DFT results

At the LDA level, D03 Ta3W (remark: without LO-TO splitting) shows a top zone-centre optical mode of 187 cm^-1. According to HSE06, Cs4BeBi2 (#166) has a calculated band gap E_g of 1.2 eV. At the r2SCAN level, YTaAs (#139) (+0.75% (001) biaxial strain) shows a unit cell dimension a of 4.022 Å, a length of lattice vector c of 15.29 Å, a mass density of 9.261 g/cm^3, a ⟨d_NN⟩ of 2.841 Å, a shortest bond length from Y to its first coordination sphere of 2.934 Å and a longest Y bond length in the first coordination shell of 3.042 Å. At the r2SCAN level, CaGeN (P4/nmm) (+2% uniaxial strain along [001]) shows a cell volume per atom of 16 Å³ per atom. According to PBEsol, Ga7AlAs7P (#160) has a cell volume per atom of 22 Å³ per atom. At the PBEsol level, CsCdP (#194) shows a lowest optical phonon frequency at Γ (imaginary shown as negative) of 41.72 cm^-1. According to PBEsol, WVRh6 (#187) has an elastic stiffness c33 of 583.3 GPa, an elastic stiffness c44 of 133.9 GPa, a ν_H of 0.280, a longitudinal acoustic velocity (polycrystalline average) of 6.279 km s⁻¹, an isotropic aggregate V_S of 3.473 km s⁻¹ and a Debye characteristic temperature from elastic data of 483.2 K. At the PBEsol level, Zr2Si (#140) shows a lowest optical phonon frequency at Γ (imaginary shown as negative) of 148.8 cm^-1. According to PBEsol, Y3O4I (#123) has a cell volume per atom of 17 Å³ per atom. According to r2SCAN, HfAuCu4 (#216) (under 2 GPa pressure) has a unit cell dimension a of 6.863 Å, a mass density of 12.94 g/cm^3, a ⟨d_NN⟩ of 2.563 Å, a shortest bond length from Hf to its first coordination sphere of 2.846 Å, a longest Hf bond length in the first coordination shell of 2.972 Å and a volume change of -1.122 %. According to r2SCAN, Li2KI3 (#115) (under 4 GPa pressure) has a unit cell dimension a of 4.133 Å, a length of lattice vector c of 10.34 Å, a mass density of 4.077 g/cm^3, a ⟨d_NN⟩ of 2.767 Å and a ⟨d⟩ from the K site to its 8 NNs of 3.512 Å. At the r2SCAN level, Ra2YBiO6 (#12) (remark: doubtful) shows an electron band mass of 0.40 m_0. At the CHGNet 0.3.0 (machine-learned potential) level, In2AlN3 (#164) (-2.4% (0001) biaxial strain) shows a cell volume per atom of 11 Å³ per atom. At the PBEsol level, Sr2LaTaO6 (#148) shows a Hill-averaged shear modulus G_H of 48.79 GPa, an E_Hill of 129.8 GPa, an elastic stiffness c11 of 230.6 GPa, an elastic stiffness c12 of 112.9 GPa and an elastic stiffness c13 of 73.71 GPa. According to LDA, KZnSb (#129) has a Hill-averaged shear modulus G_H of 15.16 GPa, an E_Hill of 39.09 GPa, an elastic stiffness c11 of 59.68 GPa, an elastic stiffness c12 of 21.64 GPa, an elastic stiffness c13 of 19.16 GPa and an elastic stiffness c33 of 42.87 GPa. At the DD-RSH-CAM level, 8H-SiC (under 2.5 GPa pressure) shows a calculated band gap E_g of 2.9 eV. As measured, SiC (8-layer polytype, P63mc) at ambient pressure has a band gap of 2.8 eV (optical). At the HSE06 level, InGa6P5As2 (R3m) (-0.75% uniaxial strain along [11-20]) shows a calculated band gap E_g of 1.3 eV. At the PBEsol level, SrCaS6 (#81) shows a cell volume per atom of 20 Å³ per atom. At the r2SCAN level, Cs2LiInF6 (#164) (remark: doubtful) shows an orientationally averaged effective hole mass (harmonic average) of 5.904 m_0. At the PET-OMat-S (machine-learned potential) level, MgAgAl4 (#12) (+2.4% (001) biaxial strain, out-of-plane dimension fixed) shows an E_strain of 8.240 meV atom⁻¹ and an average in-plane stress (tensile positive) of 2.949 GPa. At the r2SCAN level, BAl3N2As2 (#156) shows a calculated band gap E_g of 0.0 eV. At the r2SCAN-L level, Zr2TiSe4S2 (#12) shows a calculated min. direct gap of 0.385 eV. At the MACE-MPA-0 (machine-learned potential) level, LaNb2Ru3 (#123) shows a cell volume per atom of 18 Å³ per atom. According to HSE06, Mg2TeH2 (#139) has a calculated band gap E_g of 0.0 eV.